DFT results

- orthorhombic Ta2MnCoTe4 (#31): r2SCAN+rVV10 crystal density 8.72 g/cm³, formation energy with respect to competing phases 111 meV atom⁻¹, cohesive energy per atom 4.72 eV atom⁻¹, electronic DOS g(E_F) 0.31 per eV per atom
- monoclinic TeS7 (#14), light: 450, lifetime: 1, gap: HSE06, bands: semilocal: a photovoltaic cell's simulation (drift-diffusion, with HSE06's gap and AMSET on r2SCAN's bands) monochromatic cell efficiency η at 450 nm 47.7 %, open-circuit photovoltage under laser excitation at 450 nm 1.90 V, short-circuit responsivity under a 450 nm laser 335 mA/W, fill factor (FF) under a 450 nm laser 75 %
- beta-potassium silanide (101) surface: r2SCAN specific surface energy 0.18 J/m²
- TaAsTe (Immm), (001) surface: r2SCAN specific surface energy 0.25 J/m²
- BiMnO3 (C2/c), transition: Curie: HSE06 fit to orders, Monte Carlo Curie temperature T_C from exchange parameters fitted to HSE06 energies of magnetic configurations 203 K [experiment: Curie temperature 100 K (roughly, by magnetometry, on a single crystal)]
- BiGaSiO5 (C2/c), no spin: r2SCAN formation energy per atom -2.18 eV atom⁻¹
- tetragonal ordered Cd0.5Zn0.5Te (#115): diffusion Monte Carlo on cohesion (with LDA's fixed nodes) E_coh (DMC) 2.40 eV atom⁻¹
- monoclinic CoInO5Te (#14): r2SCAN+U+rVV10 crystal density 6.45 g/cm³, formation energy with respect to competing phases 128 meV atom⁻¹
- zinc-blende manganese antimonide: r2SCAN mean atomic volume 29.8 Å^3/atom [experiment: MnSb (P63/mmc): volume 21.57 Å³/atom (diffraction)]
- hexagonal MoMg3N4 (11-20) surface (#186): r2SCAN specific surface energy 1.31 J/m²
- YMgZnAlSe5 (P3m1): optB86b-vdW crystal density 4.51 g/cm³
- trigonal Ga2Fe6Nb3Zr (11-22) surface (#156): r2SCAN specific surface energy 2.37 J/m²
- tetragonal Al22CuFe11 (#99): r2SCAN maximum local moment m_max 1.41 μB, μ_0M_s 0.00 T, modulus of the electron spin polarization P(E_F) 0.00 %, ferromagnetic stabilization energy relative to the lowest competing magnetic order -25 meV per magnetic atom
- cubic CuAg3TeS (110) surface (#199): r2SCAN+rVV10 ionization energy 5.04 eV
- LaPa3O4 (Pm-3m): r2SCAN shear modulus 93 GPa, modulus of elasticity 239 GPa
- monoclinic Mg2Y2O5 (#11): r2SCAN formation energy per atom -3.40 eV atom⁻¹